Calculations on monoclinic NbSeS (space group #12) with rVV10 yield a mean atomic volume of 21.3 A^3/atom. With r²SCAN, we obtain for tetragonal HfCrCu₆ (space group #123) (periodic 1/1 multilayer) a mean atomic volume of 13.5 A^3/atom. With HSE06+D3, we obtain for monoclinic YTaS₄ (space group #10) a mean atomic volume of 23.4 A^3/atom. Calculations on monoclinic MgCdTe₂ (space group #12) with r²SCAN yield a mean atomic volume of 27.3 A^3/atom. Calculations on monoclinic Y₂SnGe (space group #12) (periodic 2/2 multilayer) with PET-MAD-S 1.6 (machine-learned potential) yield a mean atomic volume of 25.3 A^3/atom. Calculations on orthorhombic CoAgPtNiAl₄ (space group #25) (periodic 2/2 multilayer) with GGA-PBEsol yield a mean atomic volume of 13.3 A^3/atom. With MACE-MPA-0 (machine-learned potential), we obtain for hexagonal GdDyH₆ (space group #187) (periodic 1/1 multilayer) a mean atomic volume of 9.7 A^3/atom. With SCAN, we obtain for zinc-blende CdSe (space group #216) a mean atomic volume of 28.7 A^3/atom. When CdSe (P63mc) is measured, the volume is 28.05 Å³/atom (diffraction). With HSE, we obtain for tetragonal Ti₂Ni₃ (space group #139) a mean atomic volume of 12.6 A^3/atom. Calculations on orthorhombic TaFe₂Ni₂Zn (space group #44) (periodic 1/1 multilayer) with DFT-LDA (remark: doubtful) yield a mean atomic volume of 11.5 A^3/atom. Calculations on delta-Pd2Al3 (space group P-3m1) with PET-OMat-S (machine-learned potential) yield a mean atomic volume of 16.3 A^3/atom. Calculations on rhombohedral TiPt₂Se₆ (space group #148) with rev-vdW-DF2 yield a mean atomic volume of 21.8 A^3/atom. Calculations on cubic MnTe (space group #225) with GGA-PBEsol (remark: not the ground state) yield a mean atomic volume of 21.8 A^3/atom. Experimentally, MnTe (P63/mmc) has a volume of 25.08 Å³/atom (diffraction). Calculations on Li4ReWS6 (space group R-3) (1 + 1 superlattice) with PET-OMat-S (machine-learned potential) yield a mean atomic volume of 15.1 A^3/atom. With GGA-PBEsol, we obtain for monoclinic ZrTiGe₄ (space group #13) (periodic 2/2 multilayer) a mean atomic volume of 16.6 A^3/atom. Calculations on orthorhombic TaNi₃AlGa (space group #47) (periodic 1/1 multilayer) with r²SCAN yield a mean atomic volume of 12.5 A^3/atom. Calculations on cubic HfPdNiGa (space group #216) with OFR2 yield a mean atomic volume of 14.7 A^3/atom. Calculations on WC-type RuC with r²SCAN yield a mean atomic volume of 9.8 A^3/atom. With GGA-PBEsol, we obtain for orthorhombic NiC (space group #63) a mean atomic volume of 8.0 A^3/atom. With HSE, we obtain for BaSr2Mg (space group P4mm) a mean atomic volume of 49.8 A^3/atom. With r²SCAN, we obtain for wolframite-type MnMoO₄ (space group #13) (remark: not the ground state) a mean atomic volume of 11.3 A^3/atom. In experiments on MnMoO4 (C2/m), the volume is 14.23 Å³/atom (diffraction). Calculations on α-VIr (space group Cmmm) with GGA-PBEsol yield a mean atomic volume of 13.4 A^3/atom. In the lab, it shows a volume of 13.67 Å³/atom (diffraction). With GGA-PBEsol, we obtain for tetragonal WNi₃ (space group #123) a mean atomic volume of 11.7 A^3/atom. Calculations on monoclinic MgZnPN₃ (space group #8) (periodic 1/1 multilayer) with GGA-PBEsol yield a mean atomic volume of 10.6 A^3/atom. With r²SCAN, we obtain for monoclinic Fe₃CuBi₂Sb₂Te₄ (space group #6) (periodic 1/1 multilayer) (remark: not the ground state) a mean atomic volume of 30.5 A^3/atom. With SG4, we obtain for SrCdSb2 (space group P4/nmm) a mean atomic volume of 28.1 A^3/atom. Calculations on trigonal TaNbS₄ (space group #156) (periodic 2/2 multilayer) with rVV10 yield a mean atomic volume of 19.7 A^3/atom. Calculations on Y6Ga2CN (space group P4/mmm) (1 + 1 superlattice) with PET-MAD-S 1.6 (machine-learned potential) yield a mean atomic volume of 22.1 A^3/atom. With HSE, we obtain for tetragonal MgY₃Al₂ (space group #123) a mean atomic volume of 24.6 A^3/atom. With r²SCAN+SOC, we obtain for orthorhombic Pd₃S (space group #63) a mean atomic volume of 15.8 A^3/atom. With MACE-MPA-0 (machine-learned potential), we obtain for WRe4Al (space group F-43m) a mean atomic volume of 15.6 A^3/atom. With GGA-PBEsol, we obtain for Mn2Co2Pt2AlGa (space group Pmn21) (2 + 2 superlattice) a mean atomic volume of 12.9 A^3/atom.